DFT results

| crystal | space group | case | experimental value | theory | remark | result |
|---|---|---|---|---|---|---|
| dirhodium trisulfide | R-3c, #167 | (0001) surface plane, t_film = 10.6 Å | - | HSEsol | - | E_vac − E_VBM 5.85 eV |
| PbSi5C6 | Pm, #6 | - | - | r²SCAN | - | lattice parameter a 5.527 Å; lattice constant b 3.178 Å; lattice parameter c 7.824 Å |
| Hf2Zr2CN3 | R-3m, #166 | neutral nitrogen vacancy (next to 6 Zr), vs. pure elements, 32 atoms/cell | - | optB88-vdW | doubtful: it includes the strain energy of another functional's geometry | E_form 3.73 eV |
| LuTlAsCl | R3m, #160 | 2D sheet, number of layers: 1 | - | SevenNet-0+D3(BJ) (machine-learned potential) | - | formation energy -1.19 eV/atom |
| TiAs | P63/mmc | (11-20) surface, 5.5 Å film | - | PW91 | - | work function φ 4.21 eV |
| LiVF3 | R3c, #161 | titanium substitutional on vanadium, dopant: Ti, 12.5% | - | WC | - | M_tot per cell 23 μB; largest local magnetic moment (spin contribution) 2.593 μB |
| MoTaS4 | P-6m2, #187 | neutral interstitial hydrogen, vs. pure elements, 24 atoms/cell | - | rev-vdW-DF2 | - | E_form -0.44 eV |
| WSiC2 | P3m1, #156 | (11-20) surface plane, t_film = 7.8 Å | - | PBE | - | calculated bandgap energy 0.00 eV |
| Ba2GeSi | - | (010) film, about 8 Å thick (on the ordered crystal's own axes), with As for the outermost Si | - | PBEsol | - | mean distance to the closest neighbouring atom 2.960 Å; thickness excluding van der Waals radii 4.949 Å; dNN between a substituted site and the rest of the film 2.569 Å |
| Gd2BiO2 | I4/mmm | (101) surface, 3.7 Å film | - | PBEsol | - | surface energy 0.88 J/m² |
| PbBi2Te4 | R3m, #160 | 2D sheet, number of layers: 1 | - | rev-vdW-DF2 | doubtful | EA 5.57 eV |
| TaMoS3Te | P3m1 | - | - | PBEsol | doubtful | DOS near EF (about ±0.4 eV) 0.382 states/eV per atom |
| alpha-quartz SiO2 | P3221 | (0001) surface, 7.4 Å film | bulk SiO2 (quartz, P3121): band gap = 9.0 eV (approximate) | HSE06@PBE | - | calculated bandgap energy 5.41 eV |
| Ga4AlIn3P8 | Pm | - | - | r²SCAN | - | calculated bandgap energy 1.64 eV |
| GaAlSb2 | P3m1, #156 | (11-20) surface plane, t_film = 8.7 Å | - | PBEsol | - | calculated bandgap energy 0.92 eV |
| orthorhombic potassium tetrathioantimonate | - | - | volume = 29.12 Å³/atom (diffraction) | PET-OMat-S+D3(BJ) (machine-learned potential) | - | mean atomic volume 28.2 Å3/atom |